| Crystal | Space group | System | Theory | Remark | Highest Γ-point phonon frequency [cm-1] | measured |
|---|---|---|---|---|---|---|
| Sc2TiGaC | P4/mmm | - | PBEsol | without LO-TO splitting | 621 | - |
| ordered In0.25Ga0.5Al0.25P | Cm, monoclinic | - | PBEsol | without LO-TO splitting | 428 | - |
| Mg2GeO4 | Imma, orthorhombic | - | HSE06 | without LO-TO splitting | 813 | Mg2GeO4 (Fd-3m): highest zone-centre phonon = 777 cm⁻¹ (powder, Raman) |
| VKCl6 | F-43m, cubic | - | PBEsol | without LO-TO splitting | 344 | - |
| Ca3N2 | P63/mmc | - | r2SCAN | without LO-TO splitting | 523 | - |
| ordered LiIn0.5Ga0.5Se2 | I-4, tetragonal | - | PBEsol | without LO-TO splitting | 357 | - |
| HgSnSe2 | R3m, rhombohedral | - | LDA | without LO-TO splitting | 208 | - |
| ordered Cd0.5Hg0.5Se0.5Te0.5 | R3m, rhombohedral | biaxial ε_∥ = +3%, (0001) plane | Stillinger-Weber (force field) | without LO-TO splitting | 230 | - |
| CuRuNb2 | Fm-3m, cubic | - | r2SCAN | without LO-TO splitting | 168 | - |
| Sn2Te3 | R-3m, rhombohedral | - | rVV10 | without LO-TO splitting | 146 | - |
| ordered PbGeS0.5Te1.5 | R3m, rhombohedral | +3.6% equibiaxial strain in (0001), other strain components zero | r2SCAN | without LO-TO splitting | 188 | - |
| ordered Sc0.25Ga0.25Al0.5N | Cmmm, orthorhombic | - | r2SCAN | without LO-TO splitting | 763 | - |
| Mg2AsP7 | P1 | -2% biaxial strain in the (001) plane | HSE06 | without LO-TO splitting | 503 | - |
| B2 NiMn | Pm-3m | +0.8% uniaxial strain along [110] | HSEsol | without LO-TO splitting | 268 | - |
| ordered K0.25Rb0.75AgSe | I4mm, tetragonal | - | PBEsol | without LO-TO splitting | 145 | - |
| rock salt InSe | - | +3% strain along the [001] axis, no transverse cell relaxation | r2SCAN | without LO-TO splitting | 95 | unstrained InSe (gamma (layered), R3m): highest zone-centre phonon = 227 cm⁻¹ (Raman) |